DFT results

With MACE-MPA-0+D3(BJ) (machine-learned potential), we obtain for rock-salt CsCl in Fm-3m a volume of 42.0 Å³ per atom. Measurements on it find a volume of 43.24 Å³/atom (diffraction).

With DFT (PBE), we obtain for MgMn2Te3 in P-3m1 a volume of 24.9 Å³ per atom.

Calculations on Nb4MoN5 in #71 with DFT (PBEsol) yield a volume of 10.4 Å³ per atom.

With MACE-MPA-0 (machine-learned potential), we obtain for spinel iron chromite (+2% isotropic strain within the (001) plane) a volume of 11.3 Å³ per atom. In the lab, unstrained FeCr2O4 (Fd-3m) shows a volume of 10.50 Å³/atom (diffraction).

With PET-OMat-S (machine-learned potential), we obtain for Ni3Ir3GeSi2 in #174 (-2.25% isotropic strain within the (0001) plane) a volume of 12.5 Å³ per atom.

With SCAN, we obtain for perovskite-type YRh3B in Pm-3m a volume of 14.5 Å³ per atom. Measurements on YRh3B (Pm-3m) find a volume of 14.44 Å³/atom (diffraction).

Calculations on TiZrBa2O6 in #123 (+2% isotropic strain within the (001) plane) with MACE-MPA-0+D3(BJ) (machine-learned potential) yield a volume of 14.4 Å³ per atom.

With DFT (PBE), we obtain for rock-salt neodymium monosulfide a volume of 24.2 Å³ per atom. Experimentally, it has a volume of 22.92 Å³/atom (diffraction).